Calculated properties

monoclinic CaMgSi2O6 (space group C2/c)
functional: r²SCAN
electric field gradient Vzz at Ca: 2.48 ×10²¹ V/m²
asymmetry parameter of the electric field gradient at Ca: 0.03
Ca NQCC (absolute value): 2.45 MHz
max. NQR freq. (Ca): 0.524 MHz
electric field gradient Vzz at Mg: -3.83 ×10²¹ V/m²
asymmetry parameter of the electric field gradient at Mg: 0.08
lab value: field gradient asymmetry = 0.75 (for Mg, by magic-angle-spinning NMR, on a powder)

tetragonal YScPtAg (space group P4mm)
functional: r²SCAN
electric field gradient Vzz at Y: -2.74 ×10²¹ V/m²
asymmetry parameter of the electric field gradient at Y: 0.00
electric field gradient Vzz at Sc: 1.16 ×10²¹ V/m²
asymmetry parameter of the electric field gradient at Sc: 0.00
Sc NQCC (absolute value): 6.16 MHz
max. NQR freq. (Sc): 1.32 MHz